Mo2GeSi3 in P4mm was studied in r2SCAN, where its cell volume per atom equals 14 Å³/atom.
LaRhAs in I41md (-2.25% biaxial strain in the (001) plane) was studied in rVV10, where its cell volume per atom equals 23 Å³/atom. In the lab, unstrained LaRhAs (I41md) shows a volume of 21.84 Å³/atom (diffraction).
Within HSE06, CuAuMg₆Zn₄ in Imm2 is found to have a cell volume per atom of 18 Å³/atom.
Within r2SCAN, Mg₈In in I4/mmm is found to have a cell volume per atom of 22 Å³/atom.
Within r2SCAN, Sr2ZnO3 in Immm is found to have a cell volume per atom of 15 Å³/atom.
RbScGeCl₆ in P312 was studied in PBEsol, where its cell volume per atom equals 31 Å³/atom.
Within rigid-ion Morse (force field), ilmenite-type CaSnO₃ (-3% uniaxial strain along [11-20]) is found to have a cell volume per atom of 13 Å³/atom. Measurements on unstrained CaSnO3 (R-3) find a volume of 13.29 Å³/atom (diffraction).
Within GFN1-xTB (tight binding), ordered InP₀.₅As₀.₂₅Sb₀.₂₅ in I-4 is found to have a cell volume per atom of 29 Å³/atom.
γ-InSe in R3m (at 2 GPa) was studied in rev-vdW-DF2, where its cell volume per atom equals 28 Å³/atom.
Rb₂CdO₂ in I4/mmm was studied in r2SCAN, where its cell volume per atom equals 24 Å³/atom.
MgCuGaSe₃ in Cm was studied in PET-MAD-S 1.6 (machine-learned potential), where its cell volume per atom equals 23 Å³/atom.
Within TM, ZnInAsSe in R3m (-0.5% biaxial strain in the (0001) plane) is found to have a cell volume per atom of 25 Å³/atom.